Calculated properties

[DFT-HSE06] ScAl5N6 (P31m), neutral O interstitial (O_i), 36-atom cell: calculated widest DOS gap near the Fermi level E_F = 4.611 eV, calculated ε(lowest unoccupied) − ε(highest occupied) = 4.611 eV
[vdW-DF-C09] MnFe5CoNi5 (P4mm), Cr on the Fe site (CrFe) (site 4 of 5), 20% Cr: electronic DOS in a window of about ±0.4 eV centered on the Fermi energy = 1.038 states/eV per atom, DOS spin polarization near E_F = -6.07 %, total spin magnetic moment of the cell = 12.86 μ_B, maximum local spin moment = 2.485 μ_B
[DFT-HSE06] InGaS3 (P61): calculated widest DOS gap near the Fermi level E_F = 3.210 eV, calculated ε(lowest unoccupied) − ε(highest occupied) = 3.210 eV [measured: band gap = 2.73 eV (imaging spectroscopic ellipsometry)]
[HISS] K2HgSnSe4 (I-42m), (001) surface, 10.4 Å film: CBM depth below vacuum = 5.35 eV
[DFT-r2SCAN] K2AuAsS4 (P21/m), neutral Au-on-As antisite defect (AuAs), 32-atom cell: average nearest-neighbor outward relaxation at the defect site = 0.121 Å, max. displacement of host atoms = 0.506 Å
[r2SCAN+D3(BJ)] ordered HfS0.5Se1.5 (P21/m): E_f = -1.64 eV atom⁻¹
[DFT-PBEsol] PtPd9Bi2 (P4/mmm), Zn on the Pd site (ZnPd) (site 2 of 4), 1 in 18: energy of substitution = -0.29 eV
[DFT-r2SCAN] La8Rh5Ag (I-4): cell length a = 9.171 Å, length of lattice vector c = 8.892 Å
[DFT-r2SCAN] Ti3Ta2NbRu6 (P4mm): electronic DOS in a window of about ±0.4 eV centered on the Fermi energy = 0.986 states/eV per atom
[HISS] Ti3Ir2Sn3 (P-62m), Hf on the Ti site (HfTi), 1 in 9 (remark: doubtful: the cell isn't fully relaxed): electronic DOS in a window of about ±0.4 eV centered on the Fermi energy = 0.495 states/eV per atom
[DFT (LDA)] TaRhCoZn (F-43m), (110) surface, 6.4 Å film: electron work function = 4.68 eV
[DFT-r2SCAN] ordered Sr0.2Ca0.8S (C2/m), (100) face, 11.6 Å film: VBM depth below vacuum = 4.63 eV
[HSEsol] AgCu2BiF8 (I-4) (remark: doubtful): calculated widest DOS gap near the Fermi level E_F = 3.042 eV
[DFT-PBEsol] YBiV2O8 (I-4m2): mean atomic volume = 13.7 Å³ per atom
[rev-vdW-DF2] Ag4Cu5 (P3m1), Au substituting for Ag (site 3 of 4), 25% Au: electronic DOS in a window of about ±0.4 eV centered on the Fermi energy = 0.296 states/eV per atom
[DFT-r2SCAN] ScCu6Si2 (P4/mmm), neutral O interstitial, 36-atom cell, from the pure elements: E_f = -1.59 eV
[HSEsol] fcc Pd: electronic DOS in a window of about ±0.4 eV centered on the Fermi energy = 1.364 states/eV per atom
[DFT-r2SCAN] Ga5N2P2Sb (R3m), (11-20) surface, 7.3 Å film: surface formation energy = 0.27 J/m^2
[HSE12s] KNaLaNbO5 (P4/nmm), (100) face, 8.6 Å film: calculated min. direct gap = 4.303 eV
[DFT-r2SCAN] Sc4SiTe3 (P2/c), Se substituting for Te (site 1 of 3), 1 in 12: cell length a = 7.120 Å, lattice constant b = 8.167 Å, length of lattice vector c = 7.012 Å, average of the 6 shortest interatomic distances from the doping site = 2.825 Å, volume change per atom = -1.453 %
[DFT-HSE06] KAg2AlF6 (R-3), Hg on the Al site (HgAl), 1 in 4: energy of substitution = 10.98 eV
[PET-MAD-S 1.6 (machine-learned potential)] Y3AgPd8Bi4 (I4/mmm): K_0 = 92 GPa
[DFT-PBEsol] ScRhCuAl (F-43m), (110) face, 6.5 Å film: electron work function = 4.06 eV
[DFT-PBEsol] clinoenstatite-type MgGeO3, Au on the Mg site (AuMg) (site 2 of 2), 25% Au: total spin magnetic moment of the cell = 1 μ_B, maximum local spin moment = 0.450 μ_B
[DFT-r2SCAN] ordered Hg0.375Zn0.625Te (Cm): cell length a = 15.38 Å, lattice constant b = 8.881 Å, length of lattice vector c = 7.707 Å
[DFT (LDA)] B2 FeSi: E_f = -0.70 eV atom⁻¹ [measured: FeSi (P213): formation enthalpy = -0.40762 eV/atom (298 K)]
[MACE-MPA-0 (machine-learned potential)] ScPdAg (I4mm), Co on the Pd site (CoPd), 1 in 9: energy of substitution = 1.80 eV
[DFT-HSE06] SrTa4O11 (P6322), Se substituting for O (site 2 of 3), 1 in 22: length of lattice vector c = 12.30 Å, average of the 2 shortest interatomic distances from the doping site = 2.500 Å, volume change per atom = 3.466 %
[DFT-r2SCAN] ordered Cs0.6Rb0.4I (C2/m), (100) face, 22.9 Å film: CBM depth below vacuum = 1.47 eV
[MS0] Pd3Ge (I4/mcm), neutral missing Pd atom (VPd) (12-fold site), 32-atom cell, Ge-rich (remark: doubtful: it includes the strain energy of another functional's geometry): E_f = 0.90 eV
[DFT-HSE06] RbCrVCl6 (P312): E_f = -1.77 eV atom⁻¹
[DFT-PBEsol] Fe7Ir (I4/mmm), neutral Fe-on-Ir antisite defect (FeIr), 32-atom cell: electronic DOS in a window of about ±0.4 eV centered on the Fermi energy = 0.902 states/eV per atom, DOS spin polarization near E_F = 22.94 %, total spin magnetic moment of the cell = 69.59 μ_B, maximum local spin moment = 2.472 μ_B